Calculations on ScInO3 (space group Pm-3m) with revPBE yield a volume of 13.7 Å³/atom.

With PET-OMat-S (machine-learned potential), we obtain for In2Al2NAs3 (space group R3m) a volume of 23.0 Å³/atom.

With PBE+D3, we obtain for K2CaC2O6 (space group R-3m) (-1.5% biaxial strain in the (0001) plane) a volume of 13.9 Å³/atom. In experiments on unstrained K2CaC2O6 (R-3m), the volume is 13.76 Å³/atom (diffraction).

Calculations on Pb3S2Se (space group P-3m1) with LDA yield a volume of 25.3 Å³/atom.

With PBE, we obtain for SnHfO2S (space group P4/mmm) (at 2 GPa) a volume of 17.3 Å³/atom.

Calculations on ordered Cd0.5Zn0.5Se (space group P3m1) with BLYP yield a volume of 27.6 Å³/atom.

Calculations on YHg (space group Pm-3m) with LAK yield a volume of 26.8 Å³/atom. As measured, it has a volume of 24.96 Å³/atom (diffraction).

Calculations on cubic PbZrO3 (space group Pm-3m) with r2SCAN yield a volume of 14.4 Å³/atom. As measured, PbZrO3 (Pbam) has a volume of 14.25 Å³/atom (300 K, diffraction).

With GFN1-xTB (tight binding), we obtain for rock-salt TiN (space group Fm-3m) (+1.5% biaxial strain in the (001) plane) a volume of 9.3 Å³/atom. Experiment gives unstrained TiN (Fm-3m) a volume of 9.49 Å³/atom (diffraction).

Calculations on Ni5Au3 (space group I4/mmm) (-1% biaxial strain in the (110) plane) with SevenNet-0 (machine-learned potential) yield a volume of 13.6 Å³/atom.

Calculations on zinc-blende CdS (space group F-43m) with PBE+D3(BJ) yield a volume of 25.3 Å³/atom. When it is measured, the volume is 24.81 Å³/atom (diffraction).

With PBE, we obtain for GeSiN2O (space group Cm) a volume of 13.2 Å³/atom.